Task: estimate the PET-OMAD-S (machine-learned potential) result for the point defect Ti(Y) in YSc2N3 (space group P-3m1) (1/6 substitution).
Answer: substitutional energy -0.23 eV

Q: What does DFT (r2SCAN) give for a neutral Hf vacancy (6-fold site) in Hf3N4 (space group Fd-3m) (28-atom cell) (remark: doubtful: the moment doesn't fit the electron count, so bands are partly filled on this k-mesh)?
A: The net spin magnetisation per cell is 3.893 μB and the highest spin moment of any atom is 0.373 μB.

Task: estimate the PET-OMat-S (machine-learned potential) result for Ta3Nb3C4P2 (space group R32).
Answer: maximum zone-centre vibrational frequency of the computational cell 687.1 cm⁻¹

Q: What does DFT (LDA) give for Bi2Sb2SeTe5 (space group Pm) (remark: doubtful: it includes the strain energy of another functional's geometry)?
A: The formation energy is -0.17 eV atom⁻¹.

Task: estimate the DFT-PBE result for the (010) surface of Sr4In2PN (space group Amm2) (3.9 Å film).
Answer: mean nearest-neighbour distance 2.678 Å, height difference between the highest and lowest nuclei in the film 2.750 Å and minimum atomic pair distance r_min 2.236 Å

Q: What does DFT-PBE give for a neutral Ta-on-Nb antisite in TaNbN2 (space group Pmm2) (32-atom cell)?
A: The average DOS within approximately ±0.4 eV of the Fermi level is 0.084 states/eV per atom.

Task: estimate the MACE-MPA-0 (machine-learned potential) result for ordered In0.75Al0.125Ga0.125Te0.875S0.125 (space group Cm).
Answer: shear modulus (VRH average) 11.08 GPa, aggregate Young's modulus Y (VRH) 27.73 GPa, maximum zone-centre vibrational frequency of the computational cell 301.8 cm⁻¹, mixing energy relative to In6Ga2Te7S and In6Al2Te7S in the Amm2 structure -8.241 meV per atom, ν_VRH 0.251 and polycrystalline P-wave velocity 2.489 km/s

Q: What does revPBE+D3(BJ) give for the (11-20) face of AlB3N4 (space group P3m1) (5.4 Å slab)?
A: The VBM depth below vacuum is 5.36 eV.

Q: What does DFT-PBE give for the (010) face of Mn3Pd2Au (space group Cmmm) (12.0 Å slab)?
A: The average DOS within approximately ±0.2 eV of the Fermi level is 0.602 states/eV per atom, the spin polarization near the Fermi level is -68.58 % and the highest spin moment of any atom is 4.274 μB.

Q: What does DFT (LDA) give for the (11-20) surface of theta-TaN (space group P-6m2) (7.3 Å film)?
A: The WF is 4.65 eV.
As measured, TaN (phase not stated) has a work function of 4.3 eV (film, approximate, gate metal).

Task: estimate the PET-MAD-S 1.6 (machine-learned potential) result for ferroelectric lithium metaniobate (space group R3c).
Answer: volume per atom 10.5 Å^3/atom
Measurements on it find a volume of 10.63 Å³/atom (293 K, diffraction).

Task: estimate the PBE0@PBE result for the (110) face of Nowotny–Juza lithium zinc phosphide (6.1 Å slab).
Answer: theoretical energy gap 2.25 eV
When bulk LiZnP (F-43m) is measured, the band gap is 2.12 eV (95 K).

Task: estimate the DFT-PBE result for a neutral Ti-on-Ta antisite in TiTaSi4 (space group F222) (36-atom cell).
Answer: average DOS within approximately ±0.4 eV of the Fermi level 0.285 states/eV per atom

Task: estimate the PET-OMAD-S (machine-learned potential) result for bismuth vanadium tetraoxide (BiVO4) (space group P4/nbm).
Answer: single-crystal elastic constant C44 57.22 GPa, ν_VRH 0.336, polycrystalline P-wave velocity 5.149 km/s, transverse acoustic velocity v_T in polycrystalline form 2.560 km/s and Debye temperature from elastic constants 368.8 K

Task: estimate the DFT-PBE result for the (001) face of NaSb (space group P2_1/c) (16.7 Å slab).
Answer: theoretical direct band gap 0.773 eV
In experiments on bulk NaSb (P21/c), the band gap is 0.82 eV.

Task: estimate the DFT-PBE result for a two-dimensional crystal of HgSbSeS2.
Answer: hole effective mass (harmonic mean over directions) 0.492 mₑ